Calculated properties

[LDA (VWN)] TaNb3S4Se4 [P3m1] (remark: doubtful): density of states within about 0.4 eV of the Fermi level = 0.693 states/eV per atom
[PBEsol] TiGe2TaO6 [P4/mmm]: density of states within about 0.2 eV of the Fermi level = 0.320 states/eV per atom
[PBE] K2TaNbO6 [Fm-3m]: mean electron mass = 0.40 m_e
[PBE] zinc-blende InP, uniaxial [110] strain of -1.5%, laterally clamped (remark: without LO-TO splitting): top optical phonon = 297 cm-1; vs experiment: unstrained InP (zinc blende, F-43m): highest zone-centre phonon 305 cm⁻¹ (single crystal, 300 K, Raman scattering)
[PBE] CdZnSe2 [P-4m2]: volume = 27 Å³/atom
[PBE] InGaAl2O6 [R3] (remark: doubtful): hole mass (harmonic mean over directions) = 2.005 m_e
[PET-OMat-S (machine-learned potential)] Pt2AgCu [Fm-3m]: elastic constant C11 = 143.3 GPa, elastic constant C12 = 170.8 GPa, elastic constant C44 = 66.15 GPa
[LAK] hcp Au (remark: doubtful): density of states within about 0.2 eV of the Fermi level = 0.279 states/eV per atom, energy relative to the fcc structure = 4.79 meV/atom
[HSE06@PBE] WSSe, sheet: calculated smallest direct gap = 2.174 eV
[PBEsol] YTaAg3Ga3 [P-4m2], +1.5% equibiaxial strain in (110), other strain components zero (remark: doubtful): density of states within about 0.2 eV of the Fermi level = 0.545 states/eV per atom
[vdW-DF-C09] CdPbO2 [P4mm]: volume = 17 Å³/atom
[PBEsol] Sr2TiZrO6 [Fm-3m]: lattice constant a = 8.024 Å, density = 5.276 g/cm³, mean distance to the nearest neighbour = 2.137 Å
[LDA] orthorhombic SiSe2 [Ibam], +1.5% equibiaxial strain in (100) (remark: doubtful: it relaxed to a cell whose proportions differ from the given one's by over 8%): mean electron mass = 0.48 m_e
[r2SCAN] KBBF (KBe2BO3F2) [R32], -1.5% equibiaxial strain in (0001): mean electron mass = 0.59 m_e
[PBEsol] Ag2GaAlS4 [I-4], +1.6% equibiaxial strain in (001): lowest optical phonon at the zone centre (negative if imaginary) = 34.92 cm⁻¹
[PBE+U] K2NbVO6 [P4/mmm]: volume = 12 Å³/atom
[PBE] ordered CoGe0.25Si0.75 [R3] (remark: doubtful: it includes the strain energy of another functional's geometry): energy of formation = -0.5 eV/atom
[r2SCAN] Cd3S2Te [P3m1]: calculated smallest direct gap = 0.339 eV
[HSE06@PBE] PbGe2SiO8 [C2]: calculated smallest direct gap = 3.224 eV
[rev-vdW-DF2] InScO3 [P63/mmc]: mean electron mass = 0.30 m_e
[PBEsol+D3(BJ)] alpha-CsPbBr3, shear strain of +4.5% between the [110] and [001] directions: hole mass (harmonic mean over directions) = 0.146 m_e; vs experiment: unstrained CsPbBr3 (Pnma): hole mass 0.24 m_e (single crystal, angle-resolved photoelectron spectroscopy)
[r2SCAN] WTaS4 [P-3m1] (remark: doubtful: it includes the strain energy of another functional's geometry): energy of formation = -1.0 eV/atom
[PBE] PtNiCu2Al4 [Pmm2], shear strain of +2.25% between the [001] and [010] directions: calculated band gap = 0.0 eV
[PBEsol] Ni3In2Sb2 [C2/m], +1.5% biaxial strain in the (001) plane: density of states within about 0.2 eV of the Fermi level = 0.400 states/eV per atom, energy relative to the unstrained cell = 3.414 meV/atom, mean in-plane stress, positive in tension = 2.135 GPa